Cs2Na2Sb2O5 (Cm)
functional: PBE+D4
calculated energy band gap: 2.70 eV

hexagonal nickel(II) sulfide, +2% uniaxial strain along [1-100]
functional: DFT-PBEsol
calculated energy band gap: 0.00 eV
measured: unstrained NiS (hexagonal NiAs-type, low-temperature phase, P63/mmc): band gap = 0.15 eV (single crystal, optical reflectivity)

SrTiO<sub>3</sub> (strontium titanate) (Amm2)
functional: LDA (VWN)
calculated energy band gap: 1.83 eV
measured: SrTiO3 (Pm-3m): band gap = 3.2 eV (bulk)

InNbS<sub>4</sub> (Cmmm), at 6 GPa
functional: DFT-PBEsol
calculated energy band gap: 0.00 eV